compound  space group  experiment  theory  B$_{0}$ [GPa]
Ba$_{2}$Mg$_{3}$InGe$_{4}$  #115  -  DFT-r2SCAN  48
Y3AsTe2  Immm  -  r2SCAN+rVV10  71
PrRu4P12  Im-3  bulk modulus = 207 GPa (give or take 12, at room temperature, by x-ray diffraction under pressure, on a powder)  DFT-r2SCAN  174
B1 scandium mononitride  -  bulk modulus = 221 GPa (powder, synchrotron XRD in a diamond anvil cell to 53.9 GPa)  DFT-r2SCAN  213
Ti$_{2}$Fe$_{2}$Rh$_{2}$GaAl  #115  -  DFT-r2SCAN  214
Ca$_{3}$Bi$_{2}$ (calcium bismuthide)  #164  -  r2SCAN+rVV10  29
Ag5ScSe4  C2/m  -  DFT-r2SCAN  64
Cs$_{2}$SnF$_{4}$  #63  -  DFT-r2SCAN  12
CrTeS  #156  -  r2SCAN+rVV10  38
SrMg$_{6}$Al$_{2}$  #123  -  DFT-r2SCAN  40
HfMnNiAl$_{5}$  #107  -  DFT-r2SCAN  117
Ba2Mg3Zn2  C2/m  -  DFT-r2SCAN  26